| formula | symmetry | case | functional | remark | result | experimental value |
|---|---|---|---|---|---|---|
| CoCuAl (100) | No. 107 | film thickness 4.3 Å | DFT-PBE | - | work function 4.21 eV | - |
| C15 ZrZn2 | Fd-3m | - | DFT-PBEsol | - | density of states within about 0.4 eV of the Fermi level 0.947 states/eV per atom | - |
| Ru<sub>3</sub>Ni | No. 36 | - | DFT-r2SCAN | - | density of states within about 0.2 eV of the Fermi level 1.036 states/eV per atom | - |
| PdAu<sub>2</sub> | - | slab model of the (001) surface, ≈12-Å-thick layer | r2SCAN+SOC | - | work function 5.18 eV | - |
| AgBi2S3Br | P21/m | (010) surface, 10.0 Å film | DFT-PBEsol | - | mean distance to the nearest neighbour 2.575 Å; distance between the film's outermost nuclei 8.817 Å; shortest distance between two atoms 2.384 Å | - |
| IrCoAl<sub>2</sub> | No. 123 | - | DFT-PBE | - | density of states within about 0.4 eV of the Fermi level 0.320 states/eV per atom; spin polarisation near the Fermi level 13.02 %; largest spin moment on one atom 0.260 μB | - |
| FeSi-type ruthenium monosilicide | - | - | DFT-HSE06 | doubtful: the step to a band edge, which was taken from another method's bands, may not hold here | computed band gap 0.65 eV | band gap 0.31 eV (activated resistivity) |
| Sr<sub>2</sub>CrO<sub>4</sub>Cl | No. 57 | - | DFT-r2SCAN | - | largest spin moment on one atom 0.745 μB | - |
| ordered Al<sub>0.75</sub>In<sub>0.25</sub> | No. 139 | - | DFT-r2SCAN | - | density of states within about 0.4 eV of the Fermi level 0.387 states/eV per atom | - |
| α-moly disilicide (001) | - | film thickness 11.7 Å | DFT-PBE | - | work function 4.44 eV | MoSi2 (I4/mmm): work function 4.73 eV |
| Mg2CdZnO4 | C2/m | - | DFT-PBEsol | - | computed widest gap near the Fermi level 1.845 eV; computed gap between filled and empty levels 1.845 eV | - |
| LaRu<sub>2</sub>P<sub>2</sub> | No. 139 | - | DFT (LDA) | - | density of states within about 0.2 eV of the Fermi level 0.500 states/eV per atom | - |
| zinc germanium dinitride (ZnGeN<sub>2</sub>) | No. 160 | - | DFT-HSE06 | - | computed smallest direct gap 0.272 eV | ZnGeN2 (Pna21): band gap 3.2 eV |
| gallium monoarsenide (GaAs) | - | (110) slab, film thickness 18.3 Å | PBE+D3(BJ) | - | computed smallest direct gap 0.617 eV | bulk GaAs (zincblende, F-43m): band gap 1.42 eV (300 K, spectroscopic ellipsometry) |
| GeSiCSn (11-20) | No. 156 | film thickness 7.4 Å | AM05 | - | electron affinity 4.12 eV | - |
| WCoCuAl (110) | No. 99 | film thickness 7.9 Å | DFT-PBEsol | - | work function 4.63 eV | - |
| ordered Cd<sub>0.5</sub>Zn<sub>0.5</sub>S<sub>0.5</sub>Se<sub>0.5</sub> (11-20) | No. 160 | film thickness 4.0 Å | DFT-r2SCAN | - | mean distance to the nearest neighbour 2.377 Å; distance between the film's outermost nuclei 2.853 Å; shortest distance between two atoms 2.242 Å | - |
| ordered In<sub>0.5</sub>Al<sub>0.5</sub>N (010) | No. 31 | film thickness 5.9 Å | DFT-PBE | - | work function 4.91 eV | - |
| SnGe2SiO8 | P2 | - | SevenNet-0 (machine-learned potential) | - | shear modulus (Hill average) 103.0 GPa; Young's modulus (Hill average) 265.5 GPa; Poisson's ratio (Hill average) 0.288; longitudinal speed of sound in a polycrystal 7.631 km/s; transverse speed of sound in a polycrystal 4.161 km/s; elastic Debye temperature 646.4 K | - |
| In<sub>2</sub>AlNAs<sub>2</sub> | No. 44 | neutral Al vacancy, 30-atom simulation cell | DFT-PBEsol | - | density of states within about 0.4 eV of the Fermi level 0.326 states/eV per atom | - |
| ordered Ga<sub>0.2</sub>Al<sub>0.8</sub>As<sub>0.8</sub>Sb<sub>0.2</sub> | No. 160 | neutral Ga interstitial, 40-atom simulation cell, with respect to the elemental phases | r2SCAN+D3(BJ) | - | formation energy 2.62 eV | - |
| Ni2ZnCu | Fm-3m | - | DFT-PBEsol | - | lattice constant a 5.627 Å; density 9.182 g/cm³; mean distance to the nearest neighbour 2.437 Å; shortest distance between two atoms 2.437 Å | - |
| WZrSi<sub>2</sub> | - | slab model of the (010) surface, ~10 Å thick, indexed on the ordered crystal's axes, outermost Zr replaced by Ta | DFT-PBE | - | density of states within about 0.2 eV of the Fermi level 0.883 states/eV per atom | - |
| TiAl<sub>2</sub> | - | slab model of the (001) surface, thickness ~12 Å, Ge replacing the outermost Al atoms | WC | - | density of states at the Fermi level 0.560 states/eV per atom | - |